First-principles data

Ca3B2N4 in R-3; r²SCAN; ΔE_f -1.34 eV atom⁻¹; vs lab value: Ca3B2N4 (phase not stated): formation enthalpy -1062.1 kJ/mol (298 K, oxide melt solution calorimetry)
PbCl2-type zirconium diantimonide; r²SCAN; ΔE_f -0.63 eV atom⁻¹
Cu₂HfTe₃ in C2/m; r²SCAN; ΔE_f -0.56 eV atom⁻¹
BiCaI in C2/m; r2SCAN+rVV10; ΔE_f -1.08 eV atom⁻¹
Cl₁₀Hf₃ in C2/m; r2SCAN+rVV10; ΔE_f -2.03 eV atom⁻¹
lithium monosilicide in Cmcm; r²SCAN; ΔE_f -0.12 eV atom⁻¹; vs lab value: LiSi (I41/a): formation enthalpy -37 kJ/mol (at 298 K, from hydrogen sorption equilibria)
ceria (cerium dioxide); r2SCAN+rVV10; ΔE_f -3.77 eV atom⁻¹; vs lab value: formation enthalpy -1083 kJ/mol (298.15 K)
Mn2SeS in P63/mmc; r²SCAN; ΔE_f -0.98 eV atom⁻¹
HfAuGa in P-6m2; r²SCAN; ΔE_f -0.58 eV atom⁻¹
bismuth telluride iodide in P-3m1; optB86b-vdW; ΔE_f -0.35 eV atom⁻¹; vs lab value: BiTeI (P3m1): formation enthalpy -82.58 kJ/mol (298 K, EMF data of Aliev and Babanly 2008)
NaCa2SbS4 in Fmm2; r²SCAN; ΔE_f -1.63 eV atom⁻¹
TiGeO4 in P21212; PBEsol; ΔE_f -2.39 eV atom⁻¹
actinium tribromide in Cmcm; r2SCAN+rVV10; ΔE_f -2.37 eV atom⁻¹
O₆RhSc₃ in R-3; r2SCAN+rVV10; ΔE_f -3.06 eV atom⁻¹
H₄N₂Si in Cmc2₁; r2SCAN+rVV10; ΔE_f -0.39 eV atom⁻¹
LiPtSnY in F-43m; r²SCAN; ΔE_f -0.99 eV atom⁻¹
Cd₂S₄Sn in I-42m; r²SCAN; ΔE_f -0.64 eV atom⁻¹
silver dicyanamide in P3₁21; r2SCAN+rVV10; ΔE_f 0.39 eV atom⁻¹
CuO₄ScSr₂ in P4/mmm; r²SCAN; ΔE_f -2.77 eV atom⁻¹
AgLi₁₆Si₆Sr₆ in Fm-3m; r²SCAN; ΔE_f -0.31 eV atom⁻¹
Ba₂LaLiPb₂ in P-4m2; r²SCAN; ΔE_f -0.71 eV atom⁻¹
orthorhombic AgCl₂Cs; r²SCAN; ΔE_f -1.47 eV atom⁻¹
Ac₃Br₃Ge in Pm-3m; r2SCAN+rVV10; ΔE_f -1.61 eV atom⁻¹
Ga₂P₂Sr in P6₃/mmc; r2SCAN+rVV10; ΔE_f -0.79 eV atom⁻¹
Rb2CdF4 in I4/mmm; r2SCAN+rVV10; ΔE_f -2.80 eV atom⁻¹
Al₃H₃Li₄ in R-3m; r2SCAN+rVV10; ΔE_f -0.27 eV atom⁻¹
B₄Co₄LaNa in P4/mmm; r²SCAN; ΔE_f -0.21 eV atom⁻¹
FLuO₃Se in P2₁/m; HSE06; ΔE_f -2.44 eV atom⁻¹
ruthenium diselenide in Pnnm; r2SCAN+rVV10; ΔE_f -0.53 eV atom⁻¹; vs lab value: RuSe2 (Pa-3): formation enthalpy -38.6 kcal/mol (298 K)
KRhSr₂ in P-3m1; r²SCAN; ΔE_f -0.06 eV atom⁻¹
AgBaCuTe₂ in P2₁/c; r2SCAN+rVV10; ΔE_f -0.89 eV atom⁻¹
CCa₂ in Pnma; r²SCAN; ΔE_f 0.27 eV atom⁻¹